LiSbSe2(010) surface (Cm), 11.4 Å thick film by DFT-PBEsol → valence band maximum below the vacuum level 5.03 eV
ordered Sc0.5Al0.5N, thin film exposing the (110) face, parent-cubic {100} orientation, thickness of about 8 Å, with replacement of the outermost scandium by gallium by DFT-PBE → valence band maximum below the vacuum level 4.82 eV
ordered GaP0.4As0.4Sb0.2(11-20) surface (R3m), 6.1 Å thick film by DFT-PBE → valence band maximum below the vacuum level 5.06 eV
Al2In2BP5 (Cm), (010) surface, 7.7 Å film by DFT-PBE → valence band maximum below the vacuum level 5.42 eV
zinc blende AlSb(110) surface, 8.7 Å thick film by DFT-HSE06 → valence band maximum below the vacuum level 5.32 eV; vs observed: ionisation energy 5.22 eV ((110) face)
zinc-blende GaP (F-43m), (110) surface, 5.8 Å film by MS2 → valence band maximum below the vacuum level 5.63 eV; vs observed: ionisation energy 5.95 eV ((110) face)
ordered Ge0.5Si0.5O2(010) surface (Pc), 7.1 Å thick film by DFT-PBEsol → valence band maximum below the vacuum level 7.96 eV
zinc blende CdSe(110) surface, 6.5 Å thick film by DFT-PBE → valence band maximum below the vacuum level 5.68 eV; vs observed: CdSe (phase not stated): ionisation energy 6.62 eV (single crystal, (110) face, 1x1 surface)